CuMnO2 in P-1, +1.5% biaxial strain in the (001) plane by GGA-PBEsol → largest Mn–ligand distance in the first coordination shell 1.935 angstrom, ε_⊥ (normal to the (001) plane) -0.842 %
CdSnSeTe in P3m1, No. 156 by GGA-PBE → D_calc 5.203 g/cm^3, average nearest-neighbor distance 2.810 angstrom, a-axis lattice constant 4.959 angstrom, cell parameter along the c axis 6.560 angstrom, average distance from the Sn site to its 4 nearest neighbors 2.915 angstrom
TiCu in R-3m, No. 166 by MACE-MPA-0 (machine-learned potential) → wavenumber of the lowest-lying optical phonon at the Brillouin zone centre (negative if imaginary) 116.5 cm-1
Ge3C in P-4m2, No. 115 by PET-MAD-S 1.6 (machine-learned potential) (remark: without LO-TO splitting) → ω_max(Γ) 564 cm-1
Sn3N4 in I-43d, No. 220 by r2SCAN meta-GGA (remark: doubtful) → hole effective mass (harmonic mean over directions) 1.329 m_0
LaNi2As2 in I4/mmm by rVV10 → electronic density of states near the Fermi level (within about 0.2 eV) 0.551 states/eV per atom
W2CoB2 in Immm, No. 71, external pressure of 2 GPa by GGA-PBE → electronic density of states near the Fermi level (within about 0.2 eV) 0.473 states/eV per atom
Li3AlH6 in R-3, No. 148, under uniaxial strain of +2% in the [0001] direction by GGA-PBEsol → average lateral strain -0.469 %
MnFe3N in P4/mmm, No. 123 by DFT-LDA → electronic density of states near the Fermi level (within about 0.2 eV) 1.002 states/eV per atom, DOS spin polarization near E_F -35.02 %, maximum site-projected spin moment 3.042 Bohr magnetons
WZ AlAs, under uniaxial strain of -2.4% in the [11-20] direction by GGA-PBEsol → strain-induced change in total energy 4.567 meV per atom, uniaxial tensile stress (negative in compression) -2.652 GPa
Cu3Sb2 in Pn-3m, No. 224 by GGA-PBEsol → bulk modulus B 80 GPa
BaAl4 in I4/mmm, No. 139, ε_biax = +1.5% in the (001) plane by DFT-LDA → electronic density of states near the Fermi level (within about 0.2 eV) 0.299 states/eV per atom, strain-induced change in total energy 3.106 meV per atom, ⟨σ_∥⟩ (tension positive) 1.416 GPa
rock-salt CdS in Fm-3m, +4.5% biaxial strain in the (001) plane by WC → cell volume per atom 20.8 A^3/atom [lab value: unstrained CdS (F-43m): volume = 24.81 Å³/atom (diffraction)]
HfNbCN in R3m, No. 160, ε = -1.5% along [0001], all other strain components zero by GGA-PBE → electronic density of states near the Fermi level (within about 0.2 eV) 0.334 states/eV per atom, mean magnitude of the group velocity on the Fermi surface 6.649 10⁵ m/s, strain-induced change in total energy 3.995 meV per atom, uniaxial tensile stress (negative in compression) -7.082 GPa
WSTe, 2D sheet by revPBE+SOC (remark: doubtful) → E_vac − E_CBM 4.44 eV
Cr3SiO8 in Pmmm, No. 47, under uniaxial strain of +1.6% in the [001] direction by PET-OMat-S (machine-learned potential) → cell volume per atom 9.6 A^3/atom